1. tetragonal Sr2HfNbO6 (No. 123): MACE-MPA-0 (machine-learned potential) bulk modulus 162 GPa
2. tetragonal PbSi5N8 (No. 82): PET-OMat-S (machine-learned potential) bulk modulus 213 GPa
3. zinc-blende AlP (F-43m): PBE+D3(BJ) bulk modulus 86 GPa; vs expt.: bulk modulus = 95 GPa
4. trigonal TiSe2 (No. 164), on the lattice of HfSe2: PBE+D3(BJ) bulk modulus 14 GPa
5. cubic Laves phase SrPt2: PET-MAD-S 1.6 (machine-learned potential) bulk modulus 120 GPa
6. cubic PbTe (No. 225), at 4 GPa: GFN1-xTB (tight binding) bulk modulus 113 GPa; vs expt.: PbTe (cubic, Fm-3m) at ambient pressure: bulk modulus = 41 GPa (293 K, polycrystal average from single-crystal data)
7. Sn3N4 (P31c): r²SCAN bulk modulus 126 GPa; vs expt.: Sn3N4 (Fd-3m): bulk modulus = 158 GPa (powder, high-pressure X-ray diffraction in argon)
8. HfZr4S10 (I4/m): SevenNet-0 (machine-learned potential) bulk modulus 129 GPa
9. HfPtSe2Te2 (P2/m): PBE+D3(BJ) bulk modulus 29 GPa
10. trigonal MoSSe (No. 164): GFN1-xTB (tight binding) (remark: doubtful: it relaxed to a cell whose proportions differ from the given one's by over 8%) bulk modulus 48 GPa
11. orthorhombic ZrSi2CGe2 (No. 44): SevenNet-l3i5 (machine-learned potential) bulk modulus 75 GPa
12. trigonal Cd3Zn3S5Te (No. 156): PET-OMat-S (machine-learned potential) bulk modulus 54 GPa